DFT results

an ordered Mg0.5Zn0.5O(11-20) slab in R3m, #160 (film 4.9 angstroms in thickness) was studied in DFT-PBE, where its EA equals 3.47 eV.
a vacancy-ordered double perovskite cesium hexabromoplatinate(110) slab in Fm-3m, #225 (film 11.3 angstroms in thickness) was studied in BLYP, where its EA equals 4.75 eV.
A 2D form of SnBiSbS4 was studied in DFT-PBE (remark: doubtful), where its EA equals 5.19 eV.
Within PBE+D4, a 2D form of Bi2Sb2Se3Te3 in Pm, #6 (layer count 1) (remark: doubtful) is found to have an EA of 4.49 eV.
an ordered HgSe0.5Te0.5(11-20) slab in P3m1, #156 (film 6.7 angstroms in thickness) was studied in DFT-PBEsol, where its EA equals 4.28 eV.
A thin (110)-oriented layer of indium phosphide (InP) (~8 Å thick, outermost P replaced by Sb) was studied in DFT-PBEsol, where its EA equals 3.80 eV.
a Ga2AlAs2Sb(11-20) slab in P3m1, #156 (film 8.3 angstroms in thickness) was studied in DFT-PBE, where its EA equals 3.97 eV.
In experiments on Cu2O (cuprite, Pn-3m), the electron affinity is 3.2 eV. The (111) surface of Cu2O in Pn-3m (9.8 Å film) was studied in PBE+D3, where its EA equals 4.34 eV.
Within PBE+D3(BJ), a 2D form of MgBrI in P3m1, #156 (layer count 1) (remark: doubtful) is found to have an EA of 2.60 eV.
Within PBE+D3, a Ga2NAs(11-20) slab in R3m, #160 (film 7.1 angstroms in thickness) is found to have an EA of 4.35 eV.
Within DFT-PBE, a 2D form of La2N2IBr (remark: doubtful) is found to have an EA of 4.36 eV.
a ZrSiC2(10-10) slab in P63mc, #186 (film 5.9 angstroms in thickness) was studied in DFT-PBE, where its EA equals 3.61 eV.
Within AM05, the (110) surface plane of germanium (Ge) in I4/mmm, #139 (12.2-Å-thick slab passivated with hydrogen) is found to have an EA of 3.42 eV.
Within DFT (r2SCAN), an In3PAsSb(010) slab in Cm, #8 (film 4.4 angstroms in thickness) is found to have an EA of 3.52 eV.
In experiments on LiNbO3 (R3c), the electron affinity is 1.5 eV. Within DFT-PBE, the (11-20) surface of ferroelectric LiNbO3 in R3c (7.8 Å film) is found to have an EA of 4.13 eV.
Within r²SCAN+D3(BJ), a 2D form of indium monotelluride (InTe) in P63/mmc, #194 (2 monolayers) is found to have an EA of 3.96 eV.
Experiment gives SnS (Pnma) an electron affinity of 3.65 eV (single crystal, 300 K, XPS and IPES). The (010) surface plane of tin monosulfide (SnS) in Pnma, #62 (film 6.0 angstroms in thickness) was studied in DFT (LDA), where its EA equals 4.47 eV.
a Si3GeSn2(100) slab in Imm2, #44 (6.2-Å-thick slab passivated with hydrogen) was studied in DFT (LDA), where its EA equals 3.76 eV.
Experimentally, AlAs (F-43m) has an electron affinity of 3.5 eV (approximate value). Within DFT (LDA), a wurtzite aluminum arsenide(10-10) slab in P63mc, #186 (film 14.0 angstroms in thickness) is found to have an EA of 4.11 eV.
a matlockite-type BaFCl(100) slab in P4/nmm, #129 (film 10.9 angstroms in thickness) was studied in PBE0@PBE, where its EA equals 0.65 eV.
Within DFT-PBE, a sheet of HfTiS2Se2 in Cm (1 layer) is found to have an EA of 5.44 eV.
Within DFT-PBE, an orthorhombic barium fluoride(010) slab in Pnma, #62 (film 8.2 angstroms in thickness) is found to have an EA of 1.04 eV.
Within DFT-PBEsol, the (10-10) surface of wurtzite AlP in P63mc (16.7 Å film) is found to have an EA of 3.97 eV.
Within hybrid DFT (HSE06), a 2D form of WMoSe3Te in C2/m, #12 (layer count 1) (remark: doubtful) is found to have an EA of 3.91 eV.